DFT results

Co3Pd [No. 44], (100) surface plane, t_film = 5.1 Å by DFT (LDA) -> work function 4.5 eV
bcc K, (001) surface plane, t_film = 13.0 Å by DFT (r2SCAN) -> work function 2.1 eV [expt.: K (Im-3m): work function = 2.2 eV (photoelectric)]
Hg [No. 194], (11-20) surface plane, t_film = 11.4 Å by r²SCAN+D3(BJ)-ATM -> work function 4.7 eV [expt.: Hg (solid, R-3m): work function = 4.43 eV (polycrystal, 173 K)]
InGaN2 [No. 166], (11-20) surface plane, t_film = 4.7 Å by r²SCAN0 (remark: doubtful: the run may have ended in a false, metastable or unconverged electronic or spin state) -> work function 4.7 eV
θ-CuGa2, (001) surface plane, t_film = 11.5 Å by rSCAN -> work function 4.9 eV
B27 TiSi, (010) surface plane, t_film = 7.3 Å by DFT-PBE -> work function 3.9 eV
NbAlMo [No. 156], (11-20) surface plane, t_film = 4.5 Å by revPBE -> work function 4.0 eV
CoCu [No. 187], (11-20) surface plane, t_film = 3.7 Å by DFT-PBEsol -> work function 4.6 eV
ZnIn2 [No. 140], (101) surface plane, t_film = 8.7 Å by DFT-PBE -> work function 3.9 eV
MgFe2O3, slab cut parallel to the (001) plane, ca. 13 Å thick, outermost iron exchanged for manganese by DFT-PBEsol (remark: doubtful) -> work function 3.1 eV
rock-salt TiN, (001) surface plane, t_film = 10.6 Å by DFT-PBEsol -> work function 3.0 eV [expt.: TiN (Fm-3m): work function = 4.7 eV]
TeSe [No. 123], (110) surface plane, t_film = 17.2 Å by SCAN -> work function 4.8 eV
NiCr2Te4 [No. 12], (001) surface plane, t_film = 17.9 Å by DFT-PBE -> work function 4.6 eV
NbW6 [C2/m], (110) surface, 13.2 Å film by DFT-PBEsol -> work function 4.3 eV
CoPdNi, slab cut parallel to the (11-20) plane, ca. 8 Å thick, outermost palladium exchanged for iron by PW91 -> work function 3.8 eV
TlGaSeTe, As substituting for Te in a sheet, 25% As by DFT (r2SCAN) (remark: doubtful: the smearing may have much effect on the result) -> work function 5.2 eV
Cr [Im-3m], (110) surface, 6.0 Å film by DFT-PBEsol (remark: doubtful) -> work function 5.0 eV [expt.: Cr (Im-3m): work function = 4.5 eV (approximate)]
TaN, (10-10) film, about 7 Å thick, with V for the outermost Ta by r²SCAN+SOC -> work function 4.0 eV
GeBiSbTe4 [No. 160], two-dimensional structure, 2-layer-thick film by optB88-vdW (remark: doubtful) -> work function 4.6 eV
Au [No. 225], (111) surface plane, t_film = 11.8 Å by PBE+D4 -> work function 5.2 eV [expt.: work function = 5.3 eV (single crystal, (111) face)]
Mn2IrAu [No. 123], (110) surface plane, t_film = 5.9 Å by DFT-PBEsol (remark: not the ground state) -> work function 4.8 eV
PtTe [No. 166], two-dimensional structure, 3-layer-thick film by r²SCAN+D3(BJ) -> work function 4.7 eV
BiScSTe2 [R3m], sheet, 2 layers by PBE+D3(BJ) (remark: doubtful) -> work function 5.7 eV
YRuBi [No. 216], (110) surface plane, t_film = 7.1 Å by DFT-PBE -> work function 3.6 eV
HfNiSi [F-43m], (110) surface, 10.1 Å film by rSCAN -> work function 4.2 eV
NiAg2Al3 [No. 123], (110) surface plane, t_film = 8.4 Å by DFT-PBE -> work function 4.6 eV
La3In, slab cut parallel to the (111) plane, ca. 9 Å thick, outermost indium exchanged for tin by hybrid DFT (HSE06) (remark: doubtful: this k-mesh is coarse for a metal) -> work function 2.9 eV
MnP-type ZrTe [No. 62], (100) surface plane, t_film = 11.1 Å by WC -> work function 4.6 eV
ZrTiTe4 [No. 10], two-dimensional structure, layer number N = 1 by DFT (LDA) -> work function 5.1 eV
MoTe2 [P21/m], sheet, 1 layer by DFT-PBE -> work function 4.4 eV [expt.: MoTe2 (1T' (monoclinic), P21/m): work function = 4.5 eV (film, UPS)]
B1 YSb, (110) surface plane, t_film = 13.0 Å by DFT-PBEsol -> work function 4.0 eV
TiTa2Si6 [C222], (001) surface, 13.1 Å film by DFT-PBEsol -> work function 4.2 eV